Simulation summary

Formula & Symmetry & Case & Method & Remark & Result & experiment \\
\hline
SnGeS2Se2 & C2/m & sheet, 2 layers & PBEsol+D3(BJ) & doubtful: the gap is so narrow that the bands may be crossed or inverted & computed band gap E_g 0.10 eV & - \\
Li2BiNbO6 & R-3 & (11-20) surface, 7.7 Å film & HSE06@PBE & - & valence band maximum below the vacuum level 8.30 eV & - \\
wurtzite aluminum phosphide & - & (10-10) surface plane, 10.0 Å film & HSE06@PBE & - & computed band gap E_g 2.57 eV & bulk AlP (zincblende, F-43m): band gap = 2.41 eV (300 K, indirect) \\
GaAlNP & Pmm2 & silicon dopant on a nitrogen site, 25% Si & r2SCAN+D3(BJ) & doubtful: the average over energy may be far from the value at the Fermi level itself, and can even change the other way & density of states within about 0.4 eV of the Fermi energy 0.151 states/eV per atom & - \\
Au & Im-3m & (110) surface, 9.3 Å film & AM05 & doubtful: it includes the strain energy of another functional's geometry & surface energy per unit area 1.06 J/m2 & Au (fcc, Fm-3m): mean surface energy = 1.4 J/m² \\
SrAs & P-62m & (10-10) surface plane, 14.3 Å film & PBE & doubtful: it includes the strain energy of another functional's geometry & surface energy per unit area 0.90 J/m2 & - \\
TiZr3SSe7 & P3m1 & - & PBE & - & density of states within about 0.4 eV of the Fermi energy 0.211 states/eV per atom & - \\
WSeTe & P6₃mc & neutral tungsten antisite on the tellurium site, 24-atom cell & PBE & - & computed electronic gap between occupied and empty levels 0.000 eV & - \\
TaMoSe3Te & P3m1 & Nb substituting for Mo, 1 in 4 & optB88-vdW & doubtful: it includes the strain energy of another functional's geometry & substitutional energy -0.56 eV & - \\
WFeCo2P2 & Pmn21 & (100) surface, 7.2 Å film & PBEsol & - & WF 4.87 eV & - \\
wurtzite boron phosphide & - & neutral boron antisite on the phosphorus site, 36-atom cell, P-rich & rSCAN & doubtful: it includes the strain energy of another functional's geometry & defect formation energy 4.47 eV & - \\
Hf2TiC3 & Immm & - & PBE & - & density of states within about 0.2 eV of the Fermi energy 0.141 states/eV per atom & - \\
CuInSSe & R3m & (11-20) surface, 8.0 Å film & HSE06 & - & valence band maximum below the vacuum level 5.45 eV & - \\
K2HgAs & P63/mmc & (10-10) surface, 4.5 Å film & PET-MAD-S 1.6 (machine-learned potential) & - & surface energy per unit area 0.18 J/m2 & - \\
InB₃P₂Sb₂ & R3m & - & rVV10 & - & computed electronic gap between occupied and empty levels 0.000 eV & - \\
Ta₂O₅ (tantalum pentoxide) & Pmmn & (010) surface plane, 13.0 Å film & PBEsol & - & valence band maximum below the vacuum level 5.64 eV & - \\
Zr₂TiPdSi₄ & Pm & gallium dopant on a silicon site (site 2 of 4), 25% Ga & rSCAN & - & density of states within about 0.4 eV of the Fermi energy 0.534 states/eV per atom & - \\
TiTa & Cmmm & (100) surface plane, 6.5 Å film & PBEsol & - & surface energy per unit area 2.28 J/m2 & - \\
CdHg2ZnS4 & Amm2 & - & PBEsol & - & volume 23.6 Å³ per atom & - \\
GeSi₅ & Imm2 & (100) surface plane, 7.8 Å film, hydrogen-capped & HSE06@PBE & - & electron affinity (EA) 3.20 eV & - \\
Nb2VSi6 & C222 & neutral Nb-on-V antisite, 36-atom cell & PBEsol & - & avg. 1NN radial relaxation around the defect (+ outward, − inward) 0.042 Å; displacement d_max of the most displaced host atom 0.056 Å & - \\
ZrTiO₄ (zirconium titanate) & C2/m & fluorine dopant on an oxygen site (site 1 of 4), 1 in 24 & LAK & doubtful: the moment doesn't fit the electron count, so bands are partly filled on this k-mesh & cell spin magnetic moment 0.589 μ_B; maximum spin magnetic moment on a single atom 0.236 μ_B & - \\
Fe2CoNi3O8 & R-3m & - & PBEsol & doubtful & mass per unit volume 5.897 g/cc; mean nearest-neighbour distance 1.904 Å; unit-cell edge length a 5.727 Å; unit cell dimension c 14.12 Å; mean separation ⟨d⟩ between nickel and its 6 closest neighbors 1.963 Å; mean separation ⟨d⟩ between cobalt and its 6 closest neighbors 1.915 Å & - \\
corundum-type gallium oxide & - & - & LDA & - & computed band gap E_g 2.63 eV & band gap = 5.1 eV (α, corundum) \\
alpha-germanium telluride & R3m & (11-20) surface plane, 10.4 Å film & HSE06@PBE & - & valence band maximum below the vacuum level 4.82 eV & - \\
Zn₂SiO₄ (zinc silicate) & Pbam & - & SevenNet-0 (machine-learned potential) & - & bulk modulus B 153 GPa & - \\
Si₅C₄Ge & P1 & - & GFN1-xTB (tight binding) & doubtful: so small a gap may close between the k-points & computed band gap E_g 0.04 eV & - \\
BaGa₂As₂ & P2₁/c & (010) surface plane, 19.7 Å film & HSE06@PBE & - & valence band maximum below the vacuum level 3.84 eV & - \\
C & Fd-3m & - & PBEsol & - & longitudinal wave speed c_L in a polycrystal 18.05 km/s; polycrystalline shear wave velocity 12.19 km/s; Debye characteristic temperature from elastic data 2231 K & longitudinal speed of sound = 18.2 km/s (cubic), transverse speed of sound = 12.304 km/s (cubic, 0 K), Debye temperature = 2230 K (compiled low-temperature limit) \\
MoP₂ (molybdenum diphosphide) & Cmc2₁ & (010) surface plane, 5.6 Å film & MACE-MPA-0 (machine-learned potential) & - & surface energy per unit area 1.20 J/m2 & - \\
Sn₄S₇Se & Pm & - & PET-MAD-S 1.6+D3(BJ) (machine-learned potential) & - & minimum optical phonon frequency ω_min at the Γ point (imaginary modes negative) 67.77 cm-1 & - \\
Ge₂N₂O & Cmc2₁ & - & WC & - & harmonic average of the effective mass of holes over crystal directions 1.452 m0 & - \\